Task: estimate the HSE06 result for the point defect Sn_{Al} (site 3 of 3) in Al6As5Sb (P-4m2) (1 out of 12).
Answer: calculated widest gap near the Fermi level 1.228 eV and calculated gap between filled and empty levels 0.000 eV

Q: What does HISS give for the point defect O_{i} (q = 0) in ordered Mg0.5Zn0.5Ga2O4 (C2/m) (periodic cell with 28 atoms)?
A: The calculated widest gap near the Fermi level is 4.840 eV and the calculated gap between filled and empty levels is 4.840 eV.
Measurements on undoped Mg0.5Zn0.5Ga2O4 (alloy, Fd-3m) find a band gap of 4.75 eV (optical absorption).

Task: estimate the DD-RSH-CAM result for the point defect P_{O} (site 2 of 8) in ordered Hf0.75Zr0.25O2 (Pm) (1 out of 16) (remark: doubtful).
Answer: calculated widest gap near the Fermi level 2.095 eV

Task: estimate the HSE06 result for lithium hydroselenide (LiHSe) (Cc).
Answer: calculated widest gap near the Fermi level 3.814 eV and calculated gap between filled and empty levels 3.814 eV

Q: What does HISS give for the point defect Ge_{Si} in modified spinel zinc orthosilicate (1 out of 4)?
A: The calculated widest gap near the Fermi level is 5.051 eV and the calculated gap between filled and empty levels is 5.051 eV.
Experimentally, undoped Zn2SiO4 (willemite, R-3) has a band gap of 5.4 eV.

Q: What does HSE06 give for Zn substituting for Ga in Ga2Te5 (I4/m) (12.5% Zn)?
A: The calculated widest gap near the Fermi level is 1.491 eV and the calculated gap between filled and empty levels is 0.000 eV.
In experiments on Ga2Te5 (I4/m), the smallest direct gap is 1.36 eV (film, optical absorption corrected for scattering).

Task: estimate the HSEsol result for Ti substituting for Sc in Na3ScF6 (P21/c) (1 in 4).
Answer: calculated widest gap near the Fermi level 5.227 eV, calculated gap between filled and empty levels 3.259 eV, net spin moment of the cell 1 μB and largest spin moment on one atom 0.776 μB

Task: estimate the HSE06 result for the point defect V_{S} (q = 0) (site 2 of 3) in HfSn3S7Se (R3m) (periodic cell with 24 atoms).
Answer: calculated widest gap near the Fermi level 1.000 eV and calculated gap between filled and empty levels 1.000 eV

Q: What does HSE06 give for a B-for-Cu substitution in stannite HgCu2GeS4 (1 out of 8)?
A: The calculated widest gap near the Fermi level is 1.142 eV and the calculated gap between filled and empty levels is 1.142 eV.
Measurements on undoped HgCu2GeS4 (high-temperature orthorhombic, Pmn21) find a band gap of 1.6 eV.

Task: estimate the HSE06 result for the point defect B_{Al} (9-fold site) in RuAl3 (P42/mnm) (1 out of 24).
Answer: calculated widest gap near the Fermi level 0.282 eV and calculated gap between filled and empty levels 0.282 eV

Task: estimate the B1WC result for ordered Cd0.6Zn0.4Se0.8Te0.2 (Cm).
Answer: calculated widest gap near the Fermi level 0.714 eV and calculated gap between filled and empty levels 0.714 eV

Task: estimate the optB88-vdW result for In2GaAl4P7 (Cm).
Answer: calculated widest gap near the Fermi level 1.536 eV and calculated gap between filled and empty levels 1.536 eV

Task: estimate the HSE12 result for Na2ZnGe2Se6 (Fmmm).
Answer: calculated widest gap near the Fermi level 2.753 eV and calculated gap between filled and empty levels 2.753 eV
As measured, Na2ZnGe2Se6 (tetragonal) has a band gap of 2.36 eV.

Q: What does HSE06 give for SrLaAsSe (R3m)?
A: The calculated widest gap near the Fermi level is 1.419 eV and the calculated gap between filled and empty levels is 1.419 eV.

Task: estimate the HSE06 result for the point defect I_{Se} (site 3 of 3) in Tl2SiSe3 (P-1) (I doping level: 5.56%) (remark: doubtful).
Answer: calculated widest gap near the Fermi level 1.269 eV
Experimentally, undoped Tl2SiSe3 (phase not stated) has a band gap of 2.1 eV.

Task: estimate the HSE06 result for Sb substituting for Se (site 2 of 2) in LaLuCu2O2Se2 (P4mm) (1 in 8).
Answer: calculated widest gap near the Fermi level 1.462 eV and calculated gap between filled and empty levels 0.000 eV

Task: estimate the DD-r2SCANH result for a neutral Hf interstitial in CuInHf2O6 (R3) (70-atom cell).
Answer: calculated widest gap near the Fermi level 2.834 eV and calculated gap between filled and empty levels 2.834 eV

Q: What does PBEsol give for the point defect La_{K} in potassium niobium oxide (KNbO3) (Pm) (1 out of 6)?
A: The calculated widest gap near the Fermi level is 1.887 eV and the calculated gap between filled and empty levels is 0.000 eV.

Task: estimate the HISS result for the point defect Ga_{Ge} in dicalcium germanate (Ca2GeO4) (Fddd) (1 out of 6).
Answer: calculated widest gap near the Fermi level 4.987 eV, calculated gap between filled and empty levels 0.599 eV, net spin moment of the cell 1 μB and largest spin moment on one atom 0.226 μB

Task: estimate the PBEsol result for the point defect Ge_{Ga} (site 2 of 2) in ordered AgCd0.5Zn1.5GaS4 (P1) (1 out of 4).
Answer: calculated widest gap near the Fermi level 0.853 eV and calculated gap between filled and empty levels 0.000 eV

Q: What does r²SCAN give for the point defect Lu_{Mg} in antifluorite dimagnesium germanide (Fm-3m) (1 out of 32)?
A: The calculated widest gap near the Fermi level is 0.560 eV and the calculated gap between filled and empty levels is 0.000 eV.
In experiments on undoped Mg2Ge (Fm-3m), the band gap is 0.57 eV.

Q: What does r2SCAN+D3(BJ) give for the point defect Bi_{Ge} (site 3 of 3) in Ca5Ge3O11 (P-1) (1 out of 6)?
A: The calculated widest gap near the Fermi level is 2.177 eV and the calculated gap between filled and empty levels is 0.967 eV.

Q: What does HSE06 give for S substituting for O (2-fold site) in SrAl2Ge2O8 (P-3) (1 in 24)?
A: The calculated widest gap near the Fermi level is 4.061 eV and the calculated gap between filled and empty levels is 4.061 eV.

Q: What does HSE06 give for the point defect Cr_{Zn} in LiNbO3-type zinc metatitanate (R3c) (1 out of 8)?
A: The calculated widest gap near the Fermi level is 3.594 eV, the calculated gap between filled and empty levels is 0.000 eV, the net spin moment of the cell is 4 μB and the largest spin moment on one atom is 2.705 μB.
When undoped ZnTiO3 (R-3) is measured, the band gap is 3.06 eV.